In the lab, Al0.25Ga0.75As (alloy, F-43m) shows a band gap of 1.81 eV (film, 300 K, direct, reflectivity). We ran HSE06@PBE on luzonite Al0.25Ga0.75As and found that its calculated widest gap in the density of states around E_F is 1.467 eV and its calculated energy of the lowest unoccupied state relative to the highest occupied state is 1.467 eV.
We ran LDA on a neutral missing oxygen atom in zirconium oxide (ZrO2) in P4_2/nmc, No. 137 (24-atom cell, O-rich) (remark: doubtful: it includes the strain energy of another functional's geometry) and found that its formation energy is 6.6 eV.
We ran PBE+D3(BJ) on a 2D sheet of NbWS4 in Cm, No. 8 (1 layer) and found that its N(E) within ~0.2 eV of E_F is 0.475 states/eV per atom.
When substitutional fluorine on the oxygen site in titania (TiO2) in P3_121, No. 152 (1 in 18) is calculated with SevenNet-0 (machine-learned potential), the ΔE_sub is 0.2 eV.
When a neutral Te-on-Cd antisite in MgCd2STe2 in I-4m2 (30-atom cell) is calculated with B3LYP (remark: doubtful), the calculated widest gap in the density of states around E_F is 1.235 eV.
We ran HSE06 on substitutional arsenic on the sulfur site (site 3 of 3) in a sheet of ordered Hf0.8Zr0.2S2 (5% As) and found that its calculated energy of the lowest unoccupied state relative to the highest occupied state is 0.000 eV.
When a neutral missing silicon atom (site 2 of 2) in ordered Ge0.25Si0.75O2 in Cmmm, No. 65 (24-atom cell, from the pure elements) is calculated with LDA (remark: doubtful: it includes the strain energy of another functional's geometry), the formation energy is 14.9 eV.
When NbSiC2 in P6_3mc, No. 186 is calculated with PBE, the N(E) within ~0.4 eV of E_F is 0.409 states/eV per atom.
We ran PET-OMat-S (machine-learned potential) on the (10-10) surface of CV2 in P-3m1 (7.5 Å film) and found that its specific surface energy is 3.2 J/m^2.
We ran PBEsol on MnFe3 in Cmmm, No. 65 and found that its net magnetic moment μ is 1.8 μ_B/atom.
Measurements on Ag2S (β, acanthite, P21/c) find a formation enthalpy of -7.6 kcal/mol. We ran r2SCAN+SOC on silver(I) sulfide (Ag2S) in P4_32_12, No. 96 (remark: doubtful: it includes the strain energy of another functional's geometry) and found that its E_form is -0.1 eV/atom.
We ran PET-OMat-S (machine-learned potential) on Al substituting for Ge (site 1 of 2) in Ge2SbAuTe5 in P3m1 (1 in 8) (remark: doubtful: it includes the strain energy of another functional's geometry) and found that its ΔE_sub is -0.5 eV.
When ordered ZnS0.5Se0.5 (010) in Cm, No. 8 (9.7 Å film) is calculated with LDA (remark: doubtful: it includes the strain energy of another functional's geometry), the specific surface energy is 0.6 J/m^2.
We ran PBEsol on LaLu5ScAlO12 in Cm, No. 8 and found that its atomic volume is 13 A^3/atom.
Experiment gives GaP0.5As0.5 (alloy, F-43m) a band gap of 2.0 eV (300 K). We ran PBEsol on ordered GaP0.5As0.5 in Pm, No. 6 and found that its calculated widest gap in the density of states around E_F is 1.046 eV and its calculated energy of the lowest unoccupied state relative to the highest occupied state is 1.046 eV.
We ran PBEsol on ordered Sn0.125Ge0.125Si0.75O2 in C2, No. 5 (remark: doubtful) and found that its directionally averaged hole effective mass (harmonic mean) is 3.307 m0.
When neutral antisite tantalum on the hafnium sublattice (site 2 of 2) in Hf2TaS5Se in P3m1, No. 156 (36-atom cell, from the pure elements) is calculated with PBE+D3(BJ), the formation energy is 1.8 eV.
We ran vdW-DF-C09 on substitutional magnesium on the aluminum site in AlBN2 in P3m1, No. 156 (1 in 9) and found that its calculated widest gap in the density of states around E_F is 4.026 eV and its calculated energy of the lowest unoccupied state relative to the highest occupied state is 0.000 eV.
We ran PET-OMAD-S+D3(BJ) (machine-learned potential) on ordered In0.2Ga0.4Al0.4Sb in Imm2, No. 44 and found that its polycrystalline shear modulus in the Voigt-Reuss-Hill approximation is 25.31 GPa and its polycrystalline Young's modulus (Hill) is 65.37 GPa.
When a 2D sheet of ordered MoTe0.25S0.75Se is calculated with HSE06@PBE (remark: doubtful), the E_vac − E_VBM is 5.3 eV.
When ordered NiGe0.5Si0.5 in Pmn2_1, No. 31 is calculated with SevenNet-0 (machine-learned potential), the atomic volume is 13 A^3/atom.
When substitutional titanium on the niobium site in cubic Laves phase NbCo2 (1 in 8) is calculated with optB86b-vdW (remark: doubtful: it includes the strain energy of another functional's geometry), the ΔE_sub is -0.4 eV.
We ran PBEsol on a neutral missing silicon atom (site 1 of 2) in ordered Ge0.5Si0.5O2 in Pmmm, No. 47 (36-atom cell) and found that its avg. 1NN radial relaxation around the defect (+ outward, − inward) is 0.142 Å and its largest host-atom relaxation distance is 0.203 Å.
In the lab, TiSi2 (Fddd) shows a work function of 4.1 eV. We ran PBEsol on C49 titanium disilicide (100) (7.0 Å film) and found that its work function φ is 4.3 eV.